DFT results

PBEsol predicts that TeTi$_{7}$ (space group Fm$\bar{3}$m) has a ΔE$_{f}$ of -0.16 eV/atom.
HSE06 gives Ni$_{3}$Sn (space group I4/mmm) (remark: doubtful: the reference from which the result counts may be unsound) a ΔE$_{f}$ of -0.14 eV/atom. In the lab, Ni3Sn (LT, P63/mmc) shows a formation enthalpy of -99.6 kJ/mol (298 K, nominal composition Ni0.74Sn0.26, tin solution calorimetry).
PBEsol gives AsSbU (space group P4/nmm) an a-axis length of 4.081 Å, a c of 8.200 Å, a density of 10.57 g/cm³ and an average nearest-neighbor distance of 2.842 Å. Measurements on AsSbU (P4/nmm) find a = 4.152, c = 8.463 Å (Cu2Sb type, X-ray diffraction) and a density of 9.9 g/cm³ (Cu2Sb type, X-ray density, X-ray diffraction).
TASK predicts that ScAlBr6 (space group Fm-3m) has an effective mass of electrons of 0.52 m_e.
r2SCAN+D3(BJ) gives C4H6N2S2Sn (space group Pmmn) a volume of 13.6 Å3/atom. Experimentally, it has a volume of 13.92 Å³/atom (174 K, diffraction).
HSE06 predicts that CuAlS2 (space group P1) (remark: doubtful: it includes the strain energy of another functional's geometry) has an energy relative to the ordered I$\bar{4}$2d structure of 64.00 meV per atom.
HSE06 predicts that PbTiO$_{3}$ (lead(II) titanate) (space group P2$_{1}$/m) has a calculated smallest valence-to-conduction band gap at the same k-point of 4.076 eV.
HSE06 predicts that Cl$_{2}$CsHgNO$_{3}$ (space group P6$_{3}$/mmc) (+1% (10$\bar{1}$0) biaxial strain, out-of-plane dimension fixed) has a calculated bandgap of 4.58 eV. Experimentally, unstrained Cl2CsHgNO3 (P63/mmc) has a band gap of 3.1 eV.
HSE06 predicts that rutile vanadium(IV) oxide ([110] axis strained uniaxially by +0.75%) has a max. atomic spin moment m$_{s}$ of 1.023 Bohr magnetons.
PBEsol predicts that Al$_{4}$B$_{3}$InN$_{8}$ (space group R3m) has a directionally averaged hole effective mass (harmonic mean) of 0.680 m_e.
vdW-DF2 gives Fe$_{2}$MnPd$_{5}$Pt$_{2}$ (space group P4mm) a net magnetization of 1.17 μ_B/atom.
WC predicts that B20 CrGe (space group P213) has a calculated bandgap of 0.00 eV.
r2SCAN+rVV10 predicts that GeP4S7 (space group P-3m1) has a directionally averaged hole effective mass (harmonic mean) of 0.434 m_e.
PBEsol predicts that S$_{8}$V$_{9}$ (space group P1) has a calculated bandgap of 0.00 eV.
PET-OMat-S (machine-learned potential) predicts that Co$_{3}$Mn$_{2}$Pd (space group Amm2) (remark: without LO-TO splitting) has a highest optical phonon frequency at Γ of 277 cm-1.
r2SCAN gives rock-salt SnSe (space group Fm-3m) (at 2 GPa) an a-axis length of 5.947 Å, a density of 6.244 g/cm³ and an average nearest-neighbor distance of 2.973 Å. In experiments on SnSe (Pnma) at ambient pressure, the density is 6.17 g/cm³ (273 K). In experiments on SnSe (halite, Fm-3m) at ambient pressure, a = 6.02 Å (298 K).
HSE06 gives Hf$_{6}$SiW (space group Pm$\bar{3}$) a ΔE$_{f}$ of 0.06 eV/atom.
r2SCAN gives CoFe$_{8}$Mn$_{4}$Ni (space group C2) (remark: doubtful: it includes the strain energy of another functional's geometry) a ΔE$_{f}$ of 0.38 eV/atom.
vdW-DF3-opt1 predicts that CO2 (space group P42/mnm) (at 2 GPa) (remark: without LO-TO splitting) has a highest optical phonon frequency at Γ of 2327 cm-1. Experiment gives CO2 (alpha-CO2 (cubic), Pa-3) a highest zone-centre phonon of 2344 cm⁻¹ (film, 65 K, infrared transmission spectroscopy).
PBEsol gives BiInNiPd$_{3}$ (space group P3m1) (in the unit cell of NiCu$_{3}$InBi) a density of electronic states g(E) within roughly 0.2 eV on either side of the Fermi level of 0.425 states/eV per atom.
B3LYP gives LuOSi (space group R$\bar{3}$m) (applied [11$\bar{2}$0]–[1$\bar{1}$00] shear of +1.12%) a calculated bandgap of 1.82 eV.
vdW-DF-cx predicts that KHg2Cl5 (space group Immm) (remark: doubtful: it relaxed to a cell whose proportions differ from the given one's by over 8%) has an effective mass of electrons of 0.30 m_e.
PBEsol+DMFT predicts that GaGeMn$_{6}$ (space group P4/mmm) (-1% (100) biaxial strain) has a max. long-lived d moment (PM state) of 2.828 Bohr magnetons and a largest unscreened (instantaneous) d-shell local moment of 3.200 Bohr magnetons.
HSE06 predicts that Mg2Pt2ZnIn (space group P-4m2) (at 8 GPa) has a volume of 18.5 Å3/atom.
HSE06 predicts that SnCdSSe (space group Pmmn) (remark: doubtful: it includes the strain energy of another functional's geometry) has a ΔE$_{f}$ of -0.46 eV/atom.
PBEsol predicts that AuNiP (space group P4/nmm) (remark: doubtful: the cell is unstable against strain in DFT) has an elastic stiffness c11 of 175.1 GPa, an elastic stiffness c12 of 128.3 GPa, an elastic stiffness c13 of 142.4 GPa, an elastic stiffness c33 of 270.5 GPa and an elastic stiffness c44 of -40.32 GPa.
rVV10 gives C$_{26}$H$_{10}$N$_{4}$ (space group P$\bar{1}$) (at 2 GPa) (remark: doubtful: the cell isn't fully relaxed; without LO-TO splitting) a highest optical phonon frequency at Γ of 3142 cm-1.
LDA predicts that GeH$_{3}$Cl (monochlorogermane) (space group Cmc2$_{1}$) (at 4 GPa) has a calculated smallest valence-to-conduction band gap at the same k-point of 4.104 eV.
r2SCAN+rVV10 predicts that HfMoTe$_{8}$Zr$_{2}$ (space group C2/m) has a ⟨d⟩ from the Mo site to its 6 NNs of 2.793 Å.
SevenNet-l3i5 (machine-learned potential) gives N$_{7}$Ti$_{5}$WZr (space group R3m) a lowest zone-centre optic mode frequency (negative when imaginary) of 52.19 cm-1.
r2SCAN gives Ag$_{3}$P$_{11}$ (space group Cm) (at 1.5 GPa) a volume of 19.9 Å3/atom. In the lab, Ag3P11 (Cm) at ambient pressure shows a volume of 20.31 Å³/atom (diffraction).
MACE-MPA-0 (machine-learned potential) predicts that CoFeGeTi (space group F$\bar{4}$3m) has a polycrystalline longitudinal elastic wave velocity v$_{l}$ of 6.554 km/s, a transverse elastic wave velocity in the polycrystal of 3.348 km/s and a θ$_{D}$^el of 486.7 K.